First-principles data

Ga2S2Te (Cc) by DFT (PBEsol) => lowest zone-center optical phonon frequency (negative if imaginary) 50.76 1/cm, average ε∞ 7.448, n∞ (orientational average) 2.729
Nb2CN (No. 194) by DFT (PBEsol) => volume per atom 11.0 Å³/atom
Ti4PdAg3 (No. 123) by HSE12s => D(E) averaged from about 0.2 eV below to about 0.2 eV above EF 1.033 states/eV per atom
Ga3BP4 (No. 160) by DFT (PBEsol) (remark: without LO-TO splitting) => highest-frequency Γ mode without LO–TO splitting 718 1/cm
Pb3SnSe4 (P4/mmm) by PET-OMat-S (machine-learned potential) => formation energy from the elements -0.53 eV/atom
Mn2AlB2 MAB phase (No. 65) by r2SCAN+rVV10 => volume per atom 8.9 Å³/atom; vs expt.: volume = 9.35 Å³/atom (diffraction)
BeCuAgGeTe4 (No. 82) by DFT (PBEsol) => longitudinal sound speed in the polycrystalline material 3.697 km s⁻¹, polycrystalline shear wave velocity 1.846 km s⁻¹, θD from elastic constants 206.7 K
Sc4CS3 (Cmmm) by r2SCAN meta-GGA => density ρ 3.619 g/cc, average nearest-neighbor distance 2.441 Å, a 7.288 Å, b-axis length 10.20 Å, cell parameter along the c axis 3.555 Å, average distance from the C site to its 6 nearest neighbors 2.352 Å
Cs2NaAlBr6 (No. 225) by DFT (PBEsol) => volume per atom 31.5 Å³/atom
Ti2NbC2Si (No. 187) by MS-B86bl => formation energy from the elements -0.78 eV/atom
Sr2Ta2O7 (No. 63), at 15 GPa by r2SCAN meta-GGA => lowest zone-center optical phonon frequency (negative if imaginary) -106.2 1/cm, average ε∞ 4.257, n∞ (orientational average) 2.063
BaIr2Si2 (I4/mmm), on the lattice of BaCo2Si2 by DFT (PBEsol) => out-of-plane (c-axis) ρλ product 16.26 10⁻¹⁶ Ω m²
Cs2Cd2SSe2 (No. 12) by r2SCAN meta-GGA (remark: without LO-TO splitting) => highest-frequency Γ mode without LO–TO splitting 334 1/cm
Si5C (No. 156), on the lattice of Ge5C by DFT (PBEsol) (remark: without LO-TO splitting) => highest-frequency Γ mode without LO–TO splitting 658 1/cm
SnSi3O8 (No. 65), on the lattice of GeSi3O8 by HSE06 hybrid DFT => calculated band-gap energy 6.70 eV
MgZnS2 (No. 115) by r2SCAN meta-GGA => structural energy difference relative to the R3m form -2.67 meV per atom
Cs2Te5 (C2/m) by r2SCAN meta-GGA => average distance from the Cs site to its 10 nearest neighbors 4.044 Å
CuAu2BiIn (P3m1) by DFT (PBEsol) (remark: without LO-TO splitting) => highest-frequency Γ mode without LO–TO splitting 157 1/cm
Ca2SnO4 (No. 55) by DFT-LDA (remark: doubtful: it includes the strain energy of another functional's geometry) => formation energy from the elements -2.90 eV/atom
wolframite-type NiMoO4, -2% biaxial strain in the (010) plane by HSE06 hybrid DFT (remark: not the ground state) => lowest zone-center optical phonon frequency (negative if imaginary) 107.9 1/cm
Ag2HgGeS3Te (No. 8), -1.5% biaxial strain in the (001) plane by HSE06 hybrid DFT => calculated band-gap energy 0.89 eV
rock-salt InAs (No. 225) by SevenNet-0 (machine-learned potential) => volume per atom 23.8 Å³/atom; vs expt.: InAs (F-43m): volume = 27.79 Å³/atom (diffraction)
W3TiSe4Te4 (No. 25) by HSE06 hybrid DFT => calculated band-gap energy 0.00 eV
Mg5NiO6 (C2/m) by r2SCAN meta-GGA => formation energy from the elements -2.67 eV/atom
Ti2VAl2 (Amm2) by HSE06 hybrid DFT => D(E) averaged from about 0.2 eV below to about 0.2 eV above EF 0.562 states/eV per atom
Ti3Nb3Pt2 (No. 25) by HSE06 hybrid DFT => volume per atom 16.4 Å³/atom
gamma-GaSe (No. 160), -1% uniaxial strain along [1-100] by HSE06+D3 (remark: without LO-TO splitting) => highest-frequency Γ mode without LO–TO splitting 313 1/cm; vs expt.: unstrained GaSe (γ, R3m): highest zone-centre phonon = 307.4 cm⁻¹ (single crystal, 298 K, A1 mode, Raman scattering)
Ta4Cr (No. 166) by MACE-MPA-0 (machine-learned potential) => volume per atom 16.7 Å³/atom
SrNiSeO6 (No. 149), at 2 GPa by SG4 => lowest zone-center optical phonon frequency (negative if imaginary) 128.7 1/cm
Sr2H3F (No. 224) by DFT (PBEsol) => birefringence (ne − no) 0.000
hexagonal LiO (P63/mmc), +0.8% biaxial strain in the (0001) plane by HSE06 hybrid DFT => calculated Eg^dir 4.287 eV; vs expt.: unstrained LiO (P63/mmc): optical gap = 3.0 eV (powder, 295 K, UV/Vis diffuse reflectance)
MgNbOsGa (No. 216) by HSE06 hybrid DFT => calculated band-gap energy 0.97 eV